Calculated properties

Compound, Space group, Method, Remark, Result, measured
TbB4, #127, LDA, -, orientation-averaged shear modulus G 158 GPa; E (polycrystalline average) 374 GPa; Poisson's ratio (polycrystalline average) 0.185; elastic stiffness constant C11 481 GPa; elastic stiffness constant C12 88.8 GPa; elastic stiffness constant C13 43.1 GPa, -
BaV2O6·H2O, #19, revPBE, it relaxed far from the starting structure, orientation-averaged shear modulus G 12.2 GPa; E (polycrystalline average) 29.0 GPa; Poisson's ratio (polycrystalline average) 0.191; elastic stiffness constant C11 39.9 GPa; elastic stiffness constant C12 10.9 GPa; elastic stiffness constant C13 7.6 GPa, -
pyrite-type RuO2, -, revTPSS, -, orientation-averaged shear modulus G 152 GPa; E (polycrystalline average) 390 GPa; Poisson's ratio (polycrystalline average) 0.285; elastic stiffness constant C11 482 GPa; elastic stiffness constant C12 212 GPa; elastic stiffness constant C13 212 GPa, -
reedmergnerite (NaSi3BO8), -, r2SCAN, -, orientation-averaged shear modulus G 50.5 GPa; E (polycrystalline average) 124 GPa; Poisson's ratio (polycrystalline average) 0.229; elastic stiffness constant C11 229 GPa; elastic stiffness constant C12 13.5 GPa; elastic stiffness constant C13 50.7 GPa, -
Ti5Si3, #193, RPBE, -, orientation-averaged shear modulus G 90.8 GPa; E (polycrystalline average) 222 GPa; Poisson's ratio (polycrystalline average) 0.221; elastic stiffness constant C11 268 GPa; elastic stiffness constant C12 104 GPa; elastic stiffness constant C13 49.6 GPa, "shear modulus = 96 GPa (single crystal, Hill average of elastic constants measured by resonance), Young's modulus = 268 GPa (nanoindentation), Poisson's ratio = 0.22 (hexagonal D88 (Mn5Si3 type), single crystal, derived from measured single-crystal elastic constants), C11 = 285 GPa (hexagonal Ti5Si3, 298 K), C12 = 106 GPa (single crystal, rectangular parallelepiped resonance), C13 = 53.4 GPa (single crystal, rectangular parallelepiped resonance)"
rock-salt YbS, -, BLYP, -, orientation-averaged shear modulus G 43.9 GPa; E (polycrystalline average) 103 GPa; Poisson's ratio (polycrystalline average) 0.176; elastic stiffness constant C11 131 GPa; elastic stiffness constant C12 14.5 GPa; elastic stiffness constant C13 14.5 GPa, -
fcc Pb, -, r2SCAN+D4, -, orientation-averaged shear modulus G 11.4 GPa; E (polycrystalline average) 31.5 GPa; Poisson's ratio (polycrystalline average) 0.387; elastic stiffness constant C11 53.6 GPa; elastic stiffness constant C12 42.6 GPa; elastic stiffness constant C13 42.6 GPa, "shear modulus = 5.4 GPa, Young's modulus = 16 GPa (thin rod), Poisson's ratio = 0.446 (298 K), C11 = 50 GPa (single crystal, x-ray thermal diffuse scattering), C12 = 42.31 GPa (fcc, single crystal, 296 K, adiabatic)"
alpha-Mg, -, MS2, -, orientation-averaged shear modulus G 23.6 GPa; E (polycrystalline average) 59.1 GPa; Poisson's ratio (polycrystalline average) 0.250; elastic stiffness constant C11 76.4 GPa; elastic stiffness constant C12 27.0 GPa; elastic stiffness constant C13 21.9 GPa, "shear modulus = 17.3 GPa (hcp, polycrystal), Young's modulus = 45 GPa (hcp, 298 K), Poisson's ratio = 0.29 (isotropic), C11 = 58.5 GPa (single crystal, 298 K, adiabatic), C12 = 26.2 GPa (experimental value quoted from the AIP Handbook), C13 = 21.7 GPa (hexagonal, single crystal, 293 K, ultrasonic)"
perovskite NaMgF3, #62, rev-vdW-DF2, -, orientation-averaged shear modulus G 43.3 GPa; E (polycrystalline average) 108 GPa; Poisson's ratio (polycrystalline average) 0.246; elastic stiffness constant C11 137 GPa; elastic stiffness constant C12 40.3 GPa; elastic stiffness constant C13 49.5 GPa, "shear modulus = 46.7 GPa (single crystal, Brillouin spectroscopy)"
titanite-type CaSi2O5, -, vdW-DF3-opt2, -, orientation-averaged shear modulus G 59.9 GPa; E (polycrystalline average) 161 GPa; Poisson's ratio (polycrystalline average) 0.342; elastic stiffness constant C11 261 GPa; elastic stiffness constant C12 86.8 GPa; elastic stiffness constant C13 90.3 GPa, -
ZrGeO4, I41/a, LDA, -, orientation-averaged shear modulus G 98.3 GPa; E (polycrystalline average) 260 GPa; Poisson's ratio (polycrystalline average) 0.320; elastic stiffness constant C11 431 GPa; elastic stiffness constant C12 187 GPa; elastic stiffness constant C13 148 GPa, -
Sr(NO3)2, #205, rVV10, -, orientation-averaged shear modulus G 13.5 GPa; E (polycrystalline average) 36.2 GPa; Poisson's ratio (polycrystalline average) 0.342; elastic stiffness constant C11 48.7 GPa; elastic stiffness constant C12 32.8 GPa; elastic stiffness constant C13 32.8 GPa, "shear modulus = 11.5 GPa (293 K, Hill average of single-crystal elastic constants), Young's modulus = 30.9 GPa (293 K, Hill average of single-crystal elastic constants), Poisson's ratio = 0.302 (298 K, Hill average of single-crystal elastic constants), C11 = 42.5 GPa (at 293 K), C12 = 29.21 GPa (293 K, ultrasonic)"
rock-salt PbS, -, rev-vdW-DF2, -, orientation-averaged shear modulus G 31.6 GPa; E (polycrystalline average) 80.0 GPa; Poisson's ratio (polycrystalline average) 0.265; elastic stiffness constant C11 140 GPa; elastic stiffness constant C12 14.9 GPa; elastic stiffness constant C13 14.9 GPa, "shear modulus = 34.3 GPa (isotropic-solid value), Young's modulus = 71.5 GPa (galena), Poisson's ratio = 0.27 (cubic, polycrystal, 293 K), C11 = 127 GPa (rock salt, 300 K), C12 = 29.8 GPa (cubic)"
rock-salt ZrN, -, HSE06+D3, -, orientation-averaged shear modulus G 178 GPa; E (polycrystalline average) 444 GPa; Poisson's ratio (polycrystalline average) 0.249; elastic stiffness constant C11 645 GPa; elastic stiffness constant C12 119 GPa; elastic stiffness constant C13 119 GPa, "shear modulus = 159 GPa (NaCl type), Young's modulus = 500 GPa (cubic), Poisson's ratio = 0.22 (sound velocity), C11 = 471 GPa (rock salt), C12 = 88 GPa (rock salt)"
skutterudite CeOs4P12, -, r2SCAN, -, orientation-averaged shear modulus G 131 GPa; E (polycrystalline average) 319 GPa; Poisson's ratio (polycrystalline average) 0.217; elastic stiffness constant C11 367 GPa; elastic stiffness constant C12 98.9 GPa; elastic stiffness constant C13 98.9 GPa, -
Fe2As, #129, r2SCAN, -, orientation-averaged shear modulus G 33.6 GPa; E (polycrystalline average) 91.4 GPa; Poisson's ratio (polycrystalline average) 0.357; elastic stiffness constant C11 147 GPa; elastic stiffness constant C12 73.6 GPa; elastic stiffness constant C13 84.4 GPa, -
B4C, #8, vdW-DF3-opt2, -, orientation-averaged shear modulus G 199 GPa; E (polycrystalline average) 468 GPa; Poisson's ratio (polycrystalline average) 0.177, "B4C (R-3m): shear modulus = 187 GPa (ceramic), Young's modulus = 450 GPa, Poisson's ratio = 0.18"
L12 Cu3Au, Pm-3m, r2SCAN+D3, -, orientation-averaged shear modulus G 57.1 GPa; E (polycrystalline average) 154 GPa; Poisson's ratio (polycrystalline average) 0.352; elastic stiffness constant C11 217 GPa; elastic stiffness constant C12 152 GPa; elastic stiffness constant C13 152 GPa, "C11 = 190.7 GPa (single crystal), C12 = 138.3 GPa (fcc, single crystal, ordered); Cu3Au (fcc, Fm-3m): Young's modulus = 114.74 GPa (polycrystal)"
Y3Ga5O12, #230, optB86b-vdW, -, orientation-averaged shear modulus G 83.2 GPa; E (polycrystalline average) 214 GPa; Poisson's ratio (polycrystalline average) 0.284; elastic stiffness constant C11 268 GPa; elastic stiffness constant C12 113 GPa; elastic stiffness constant C13 113 GPa, "shear modulus = 92 GPa (garnet, single crystal, average from measured elastic constants, Brillouin scattering), Young's modulus = 235 GPa (garnet, single crystal, average from measured elastic constants, Brillouin scattering), Poisson's ratio = 0.28 (garnet, single crystal, average from measured elastic constants, Brillouin scattering), C11 = 287 GPa (single crystal), C12 = 116 GPa (single crystal)"
chalcopyrite CuGaSe2, -, revPBE+D3, -, orientation-averaged shear modulus G 28.7 GPa; E (polycrystalline average) 75.8 GPa; Poisson's ratio (polycrystalline average) 0.322; elastic stiffness constant C11 94.0 GPa; elastic stiffness constant C12 59.3 GPa; elastic stiffness constant C13 59.5 GPa, -
B1 ZrC, -, HSEsol, -, orientation-averaged shear modulus G 187 GPa; E (polycrystalline average) 449 GPa; Poisson's ratio (polycrystalline average) 0.197; elastic stiffness constant C11 521 GPa; elastic stiffness constant C12 110 GPa; elastic stiffness constant C13 110 GPa, "shear modulus = 172 GPa (single crystal, 298 K, carbon-deficient, C/Zr 0.94-0.89), Young's modulus = 410 GPa (cubic), Poisson's ratio = 0.196, C11 = 472 GPa (rock salt, single crystal), C12 = 98.7 GPa (cubic, single crystal, 298 K)"
CuInTe2, #122, SCAN, -, orientation-averaged shear modulus G 22.2 GPa; E (polycrystalline average) 57.9 GPa; Poisson's ratio (polycrystalline average) 0.303; elastic stiffness constant C11 68.0 GPa; elastic stiffness constant C12 40.1 GPa; elastic stiffness constant C13 39.6 GPa, "Young's modulus = 64 GPa (chalcopyrite, ultrasound), Poisson's ratio = 0.313"
YAG (Y3Al5O12), -, PBE, -, orientation-averaged shear modulus G 102 GPa; E (polycrystalline average) 255 GPa; Poisson's ratio (polycrystalline average) 0.247; elastic stiffness constant C11 300 GPa; elastic stiffness constant C12 102 GPa; elastic stiffness constant C13 102 GPa, "shear modulus = 115.7 GPa (ceramic), Young's modulus = 280 GPa (garnet, cubic), Poisson's ratio = 0.25 (single crystal), C11 = 333.2 GPa (ultrasonic velocities), C12 = 110.7 GPa (garnet, single crystal, 298 K)"
CsCl-type CsBr, #221, r2SCAN, -, orientation-averaged shear modulus G 9.24 GPa; E (polycrystalline average) 23.1 GPa; Poisson's ratio (polycrystalline average) 0.251; elastic stiffness constant C11 30.5 GPa; elastic stiffness constant C12 7.9 GPa; elastic stiffness constant C13 7.9 GPa, "shear modulus = 8.85 GPa (CsCl structure, polycrystal, 298 K, Voigt-Reuss-Hill average of single-crystal constants, from single-crystal elastic constants), Young's modulus = 22.4 GPa (polycrystal, 293 K, Hill average computed from single-crystal elastic constants), Poisson's ratio = 0.263 (298 K, adiabatic, Hill average of single-crystal elastic constants, ultrasonic), C11 = 30.63 GPa (CsCl type, single crystal, 298 K), C12 = 8.4 GPa (CsCl structure, single crystal, 298 K, adiabatic, ultrasonic)"